Simulation summary

PBEsol+D3(BJ) run on InGaSe2 (space group P-6m2), (0001) biaxial strain, ε = +1.6% finished: theoretical E_g (direct) = 0.230 eV
PBE0@PBE run on Cs4BiTaCl12 (space group R-3m), -1% biaxial strain in the (0001) plane finished: theoretical E_g (direct) = 3.049 eV
HSE06@PBE run on Cd2ZnCl6 (space group C2/m) finished: theoretical E_g (direct) = 5.028 eV
hybrid DFT (HSE06) run on ScB2N3 (space group P3m1) finished: theoretical E_g (direct) = 2.527 eV
DFT (PBE) run on AgP2BiS6, free-standing 2D crystal, in the AgP2BiSe6 lattice (remark: doubtful: a control may not isolate what it is meant to, or may not be quite as described) finished: theoretical E_g (direct) = 2.209 eV
DFT (r2SCAN) run on KAu3S2 (space group C2/m), under uniaxial strain of +0.75% in the [001] direction finished: theoretical E_g (direct) = 1.513 eV
GLLB-SC run on W2Mo2Se3Te5 (space group P3m1) finished: theoretical E_g (direct) = 0.224 eV
hybrid DFT (HSE06) run on CdHgSe2 (space group P3m1) finished: theoretical E_g (direct) = 0.642 eV
PBE+D3(BJ) run on TiSn3S4Se4 (space group P3m1) finished: theoretical E_g (direct) = 0.313 eV
HSE06@PBE run on In2GaYN4 (space group Pm), under uniaxial strain of +2% in the [001] direction finished: theoretical E_g (direct) = 1.567 eV
DFT (PBE) run on InGaS2, free-standing 2D crystal, uniaxially strained in-plane by -1.5%, normal to a shortest lattice vector finished: theoretical E_g (direct) = 2.172 eV
DFT-LDA run on alpha-PbO2-type titanium(IV) oxide, uniaxial strain ∥ [001]: -1.5%, transverse dimensions constant finished: theoretical E_g (direct) = 2.757 eV; vs lab value: unstrained TiO2 (anatase, I41/amd): smallest direct gap 3.5 eV
PBE0@PBE run on Mg4Al6O12S (space group I-43m) finished: theoretical E_g (direct) = 6.044 eV
DFT (PBE) run on Y2Se2HI (space group Pmm2), (010) biaxial strain, ε = +1.5% finished: theoretical E_g (direct) = 0.493 eV
DFT (r2SCAN) run on Zn4InAlO7 (space group P63/mmc) finished: theoretical E_g (direct) = 1.785 eV
DFT (PBEsol) run on SrSc2TiO6 (space group R32) finished: theoretical E_g (direct) = 2.389 eV
DFT (PBEsol) run on Sr2ZrSnO6 (space group C2/m), in the Sr2RuSnO6 lattice finished: theoretical E_g (direct) = 4.186 eV
DFT (r2SCAN) run on WMoSTe3, free-standing 2D crystal finished: theoretical E_g (direct) = 1.241 eV
PW91 run on cubic strontium zirconium trioxide (space group Pm-3m) finished: theoretical E_g (direct) = 3.640 eV
GW (G0W0 from PBE) run on ZnO (space group F-43m) finished: theoretical E_g (direct) = 1.685 eV; vs lab value: band gap 3.27 eV (zinc blende)
HSE06@PBE run on SnSi5C6 (space group P3m1), (10-10) biaxial strain, ε = -0.75% finished: theoretical E_g (direct) = 3.543 eV
HSE06@PBE run on CdZnAl4O8 (space group Cm), sheared by +3.38% between the [010] and [100] axes finished: theoretical E_g (direct) = 3.698 eV
DFT-LDA run on CdCl2 (cadmium dichloride) (space group R-3m) finished: theoretical E_g (direct) = 3.568 eV; vs lab value: band gap 6.4 eV (single crystal, near-normal-incidence reflectance)
HSE06@PBE run on AlIn3O6 (space group R3), -1% biaxial strain in the (10-10) plane finished: theoretical E_g (direct) = 3.212 eV